## PF4 (space group P1)
rev-vdW-DF2 results
calculated lowest direct bandgap: 5.804 eV

## CrIn2O6 (space group I-42m, #121)
hybrid DFT (HSE06) results
calculated energy band gap: 3.08 eV

## CuMgZr (space group P4/nmm, #129)
PET-OMat-S (machine-learned potential) results
C44: 45.80 GPa
VRH Poisson's ratio: 0.257
longitudinal sound velocity vl (polycrystalline): 4.712 km/s
shear sound speed (polycrystalline): 2.696 km/s
elastic-constant Debye temperature TD: 335.0 K

## Ta4IrMg3 (space group Pmmm)
hybrid DFT (HSE06) results
ΔEf: 0.11 eV per atom

## AlAu6Co (space group P4/mmm, #123)
DFT (PBEsol) results
remark: not the ground state
V/N: 16.0 Å³/atom

## CdSe3Zn2 (space group P3m1, #156)
DFT (PBEsol) results
lowest optical phonon frequency at Γ (imaginary shown as negative): 35.39 cm⁻¹

## AlGa6PSb6 (space group Imm2, #44), -3% (001) biaxial strain
DFT (PBEsol) results
remark: doubtful: the gap is so narrow that the bands may be inverted
conduction-band effective mass: 0.04 mₑ

## V2Cu (space group Fmmm), +2.4% biaxial strain in the (001) plane, other dimensions held
SG4 results
remark: doubtful: the k-mesh, or the interpolation on it, may be too coarse
mean density of states in a window of roughly ±0.2 eV centred on EF: 0.886 states/eV per atom

## EuAuTeF (space group P4/nmm)
DFT (r2SCAN) results
lowest optical phonon frequency at Γ (imaginary shown as negative): -37.93 cm⁻¹

## GdRu2Si2 (space group I4/mmm, #139)
DFT (PBEsol) results
ρ: 8.401 g/cm3
mean nearest-neighbour distance: 2.521 angstrom
lattice parameter a: 4.145 angstrom
cell parameter along the c axis: 9.561 angstrom
average distance from the Gd site to its 16 nearest neighbors: 3.177 angstrom
experiment: a = 4.165, c = 9.613 Å (tetragonal ThCr2Si2-type, 300 K, neutron powder diffraction)

## C4Ge2Si3Sn3 (space group Cm, #8), +0.8% (001) biaxial strain
MACE-MPA-0 (machine-learned potential) results
V/N: 16.9 Å³/atom

## Fe2O6PbZr (space group R32, #155), same cell size and shape as PbAl2ZrO6
DFT (r2SCAN) results
mean density of states in a window of roughly ±0.2 eV centred on EF: 0.355 states/eV per atom
spin polarization near the Fermi level: -30.42 %
largest local spin magnetic moment μ_spin: 3.669 μ_B